Simulation summary

yttrium scandium nitride (YSc$_2$N$_3$) [Cmcm], -2.25% uniaxial strain along [010] by HSE06 hybrid DFT → theoretical E$_{gap}$ 1.54 eV
ordered In$_{0.5}$Ga$_{0.25}$Al$_{0.25}$As$_{0.75}$P$_{0.25}$ [Cm], +2.4% biaxial strain in the (001) plane by PBE0@PBE → theoretical E$_{gap}$ 1.62 eV
wurtzite AlN by PBE0 → theoretical E$_{gap}$ 6.27 eV; vs expt.: band gap 6.02 eV (wurtzite, 298 K)
ReMoO6 [Cmmm], +1.5% biaxial strain in the (100) plane, other dimensions held by r2SCAN meta-GGA → theoretical E$_{gap}$ 0.00 eV
ordered Ge$_{0.125}$Si$_{0.875}$ [R3m], -0.75% biaxial strain in the (0001) plane by DFT (PBEsol) → theoretical E$_{gap}$ 0.36 eV
ZnAl$_2$O$_4$ spinel by WC → theoretical E$_{gap}$ 3.75 eV
Ru-Cu-Ni compound Ru$_2$CuNi [P2/m], at 5 GPa by r2SCAN meta-GGA → theoretical E$_{gap}$ 0.00 eV
Rb-Bi compound RbBi$_2$ [Fd$\bar{3}$m], -1% biaxial strain in the (001) plane by DFT (PBE) → theoretical E$_{gap}$ 0.00 eV; vs expt.: unstrained RbBi2 (Fd-3m): band gap 0 eV (a metal, no gap)
RbSrLaTeO6 [F-43m], at 6 GPa by HSE06@PBE → theoretical E$_{gap}$ 5.37 eV
ordered Ge$_{0.5}$Si$_{5.5}$C [R3m], +2.4% biaxial strain in the (0001) plane, other dimensions held by DFT (PBE) → theoretical E$_{gap}$ 0.00 eV
K$_3$SbS$_3$ [R3c] by HSE06@PBE → theoretical E$_{gap}$ 3.39 eV
Ta2TiC3 [C2/m] by SCAN → theoretical E$_{gap}$ 0.00 eV
Al4P3As [P-4m2], +2.25% biaxial strain in the (001) plane, other dimensions held by GW (G0W0 from PBEsol) → theoretical E$_{gap}$ 2.09 eV
gallium sulfide (GaS) [P$\bar{6}$m2] by GW (G0W0 from PBE) → theoretical E$_{gap}$ 2.34 eV; vs expt.: GaS (phase not stated): band gap 2.53 eV (single crystal, 298 K, indirect)
ordered Rb$_{0.5}$K$_{0.5}$Cl [P4/mmm], -2.4% uniaxial strain along [001] by PBE+SOC → theoretical E$_{gap}$ 4.87 eV
ε-InSe [P$\bar{6}$m2] by GW (G0W0 from PBE) → theoretical E$_{gap}$ 0.83 eV; vs expt.: band gap 1.31 eV (4 K, near-band-edge photoluminescence peak)
ordered In$_2$S$_{1.5}$Se$_{1.5}$ [P2/m], +1.5% biaxial strain in the (001) plane by HSE06+D3(BJ)-ATM → theoretical E$_{gap}$ 0.83 eV
lithium cobalt gallium oxide (LiCo$_2$GaO$_4$) [C2/m], at 4 GPa by DFT-LDA → theoretical E$_{gap}$ 0.00 eV
GeSi$_2$N$_4$ [Pm], at 10 GPa by HSE06@PBE → theoretical E$_{gap}$ 5.45 eV
Mn-Co-Pt-Ni compound MnCoPtNi [Pmmm], +3% biaxial strain in the (001) plane by DFT-LDA → theoretical E$_{gap}$ 0.00 eV
WZ InP by PBE0 → theoretical E$_{gap}$ 1.92 eV; vs expt.: InP (P63mc): band gap 1.42 eV (nanostructure, 300 K, photoluminescence)
rhombohedral HgGeO₃ [R32] by DFT-LDA → theoretical E$_{gap}$ 0.00 eV
tungsten nitride (WN) [P6$_3$/mmc] by rSCAN → theoretical E$_{gap}$ 0.00 eV
ordered Hf$_{0.25}$Zr$_{0.25}$Ti$_{0.5}$O$_2$ [I$\bar{4}$] by GW (G0W0 from PBEsol) → theoretical E$_{gap}$ 4.94 eV
Hf-Nb compound Hf$_2$Nb [P$\bar{3}$m1], at 2 GPa by PW91 → theoretical E$_{gap}$ 0.00 eV
Ti$_2$Si$_2$MoC$_5$ [R3m] by vdW-DF-C09 → theoretical E$_{gap}$ 0.00 eV
Pd-Ni compound Pd$_2$Ni$_3$ [Immm], no spin by r2SCAN meta-GGA → theoretical E$_{gap}$ 0.00 eV
2H-SnS$_2$, -1.6% biaxial strain in the (0001) plane by GW (G0W0 from PBE) → theoretical E$_{gap}$ 2.20 eV; vs expt.: unstrained SnS2 (CdI2 type, P-3m1): band gap 2.22 eV (single crystal, 300 K, indirect, allowed transitions, optical absorption)
Zr$_3$SiO$_8$ [P$\bar{4}$3m], on the lattice of Zr3TiO8 by DFT (PBE) → theoretical E$_{gap}$ 3.87 eV
W$_2$Ti$_2$C$_3$Si [P$\bar{3}$m1], +3.6% shear strain between [11-20] and [1-100] by DFT (PBEsol) → theoretical E$_{gap}$ 0.00 eV
silver cadmium titanium oxide (Ag$_2$CdTiO$_4$) [P$\bar{3}$m1] by DFT (PBEsol) → theoretical E$_{gap}$ 0.00 eV
HFeSe2 [Pnnm] by DFT (PBEsol) → theoretical E$_{gap}$ 0.00 eV